Calculated properties

monoclinic Cd$_2$Si$_2$P$_3$Sb in C2, cell parameters taken from Cd$_2$Si$_2$P$_3$As by HSE06 → theoretical bandgap energy 1.31 eV
Ti2Ag in I4/mmm, -1.5% uniaxial strain along [001], other dimensions held by HSE12s → theoretical bandgap energy 0.00 eV
monoclinic YNbO$_4$ in P2/c, cell parameters taken from InNbO$_4$ by GW (G₀W₀@r2SCAN) → theoretical bandgap energy 5.31 eV; vs experimental value: YNbO4 (C2/c): optical gap 4.4 eV (at an unstated temperature, from Tauc plots of transmittance, on a single crystal)
tetragonal LiBiF$_4$ in I4$_1$/amd by HSE12s → theoretical bandgap energy 6.31 eV
Be3ZnSe4 in P-43m, at 10 GPa by r²SCAN → theoretical bandgap energy 2.95 eV
orthorhombic K$_4$Cu$_4$SeS$_3$ in Imm2, -2.4% (010) biaxial strain by PBEsol → theoretical bandgap energy 0.32 eV
monoclinic AlBiO$_2$ in C2/m by r²SCAN → theoretical bandgap energy 0.00 eV
GaBP2 in P-4m2, at 2 GPa by LC-ωPBE → theoretical bandgap energy 5.49 eV
tetragonal CdZn$_2$S$_2$Se in I-4m2 by r²SCAN → theoretical bandgap energy 1.82 eV
orthorhombic Sn$_3$Si$_2$C$_3$ in Fmm2 by BEEF-vdW → theoretical bandgap energy 0.00 eV
trigonal Sb$_4$Se$_4$Br$_3$Cl in P3m1 by HSE06+D3 → theoretical bandgap energy 1.45 eV
tetragonal CaMgSe$_2$ in P4/mmm, -0.5% (100) biaxial strain by B3LYP → theoretical bandgap energy 2.50 eV
Na7LiO4 in P-43m by HSE06@PBE → theoretical bandgap energy 3.70 eV
monoclinic HfTaNb$_7$ in Cm by HSE06 → theoretical bandgap energy 0.00 eV
tetragonal NbNi$_4$Al$_5$ in P4/mmm by HSE06 → theoretical bandgap energy 0.00 eV
triclinic Hg$_2$MnZnS$_2$Se$_2$ in P1, +3% (001) biaxial strain by HSE06 → theoretical bandgap energy 1.22 eV
trigonal TaNb$_3$C$_2$P$_2$ in P3m1 by BEEF-vdW → theoretical bandgap energy 0.00 eV
BaSrSi8O18 in P312 by WC → theoretical bandgap energy 4.46 eV
tetragonal CuAgGaBO$_4$ in I-4 by HSE06 (remark: doubtful) → theoretical bandgap energy 1.41 eV
CoSb2-type IrN$_2$, -2.4% (010) biaxial strain by r2SCAN+D3(BJ)-ATM → theoretical bandgap energy 0.70 eV
rhombohedral Si$_5$CGe$_4$ in R3m, under uniaxial strain of -3% in the [0001] direction, other dimensions fixed by r2SCAN+SOC → theoretical bandgap energy 0.00 eV
rhombohedral CdSnAsSb in R3m, +1.5% [0001] uniaxial strain by rSCAN → theoretical bandgap energy 0.00 eV
TaRhZn2 in P4mm by HSE12 → theoretical bandgap energy 0.00 eV
tetragonal K$_3$Zn$_2$F$_7$ in I4/mmm, under biaxial strain of +2.4% in the (100) plane, other dimensions fixed by optB88-vdW → theoretical bandgap energy 4.33 eV
wolframite-type ScTaO$_4$, -3% [010] uniaxial strain by evGW@r2SCAN → theoretical bandgap energy 6.77 eV
Fe5Sn in P-3m1 by r²SCAN → theoretical bandgap energy 0.00 eV
rhombohedral YWN$_3$ in R3c by DD-r2SCANH → theoretical bandgap energy 2.42 eV
HfPd5Al in P4/mmm by HSE06 → theoretical bandgap energy 0.00 eV
cubic KNa$_2$Sb in Fm-3m, -1.6% (001) biaxial strain by GW (G₀W₀@PBE) → theoretical bandgap energy 1.66 eV; vs experimental value: KNa2Sb (cubic, Fm-3m): band gap 1.0 eV (p-type photocathode)
tetragonal AlBN$_2$ in P-4m2, pressure: 4 GPa by vdW-DF → theoretical bandgap energy 2.99 eV
β-Mg$_2$Si, +2% [111] uniaxial strain by r2SCAN0 → theoretical bandgap energy 1.29 eV; vs experimental value: unstrained Mg2Si (Fm-3m): band gap 0.77 eV (extrapolated to 0 K)
rhombohedral CdHg$_2$Zn$_2$S$_5$ in R3m by DSH → theoretical bandgap energy 1.82 eV